Cu4PtNi2Al (R-3m), at 6 GPa by PBEsol => electronic DOS in a window of about ±0.2 eV centered on the Fermi energy 0.494 states/eV per atom
clinopyroxene MgGeO3 (C2/c) by PBE => calculated lowest direct bandgap 2.883 eV [measured: MgGeO3 (Pbca): optical gap = 5.68 eV (polycrystal, 295 K, diffuse reflectance)]
AlAs2Ga2Sb (Imm2) by MACE-MPA-0+D3(BJ) (machine-learned potential) => bulk modulus B0 66 GPa
Co5Fe7Ni2 (P2/m) by r2SCAN (remark: doubtful: it includes the strain energy of another functional's geometry) => E_form -0.14 eV/atom
hexagonal GaN, -1.2% uniaxial strain parallel to [1-100] by GFN1-xTB (tight binding) => volume 12.9 A^3/atom [measured: unstrained GaN (P63mc): volume = 11.52 Å³/atom (diffraction)]
CoPt (Imm2) by PBE => calculated band gap 0.00 eV [measured: CoPt (phase not stated): band gap = 0 eV (metallic, no gap)]
Al2Sn (Immm) by PBE => volume 20.8 A^3/atom
AlAs4GaIn2 (Pmm2), shear strain of +3.6% between the [100] and [001] directions by HSE06 => calculated lowest direct bandgap 0.769 eV
Se2Zr, freestanding sheet by PBE+SOC => ionization potential (IP) 5.42 eV
Se (Pm-3m) by PBE => electronic DOS in a window of about ±0.2 eV centered on the Fermi energy 0.483 states/eV per atom, mean carrier speed at the Fermi energy 16.28 10⁵ m/s
AlIn4Sb5 (R3m) by r2SCAN+D3(BJ) => calculated band gap 0.41 eV
TaNbZr2Si4 (Pmmm), at 2.5 GPa by LAK => electronic DOS in a window of about ±0.2 eV centered on the Fermi energy 0.412 states/eV per atom
Sb2Se2Te, freestanding sheet by LDA (remark: without LO-TO splitting) => maximum zone-center phonon frequency (no LO-TO splitting) 201 cm^-1
MoN (P63/mmc), shear strain of +3.6% between the [1-100] and [0001] directions by PBE => calculated band gap 0.00 eV [measured: unstrained MoN (P63mc): band gap = 0 eV (a metal, no gap)]
Pt3PdSi4 (Pm) by PET-OMAD-S (machine-learned potential) => wavenumber of the lowest-lying optical phonon at the Brillouin zone centre (negative if imaginary) 33.93 cm^-1
ScGa2AlS6 (R3) by LDA => calculated band gap 0.86 eV